First-principles data

When substitutional germanium on the bismuth site in orthorhombic K$_{2}$AgBi (space group Cmcm) (25% Ge) is calculated with hybrid DFT (HSE06), the computed largest energy gap near the Fermi level is 0.663 eV, the computed E$_{LUMO}$ − E$_{HOMO}$ is 0.663 eV, the total spin moment m$_{s}$ of the cell is 1 μB and the largest atomic spin magnetic moment is 0.252 μB.
In experiments on TiO2 (Pbcn), the band gap is 3.18 eV (powder, nanostructure, valence-loss EELS and UV-VIS diffuse reflectance). When a neutral oxygen monovacancy in TiO$_{2}$-II (space group Pbcn) (24-atom cell) is calculated with rSCAN, the computed largest energy gap near the Fermi level is 2.635 eV and the computed E$_{LUMO}$ − E$_{HOMO}$ is 0.249 eV.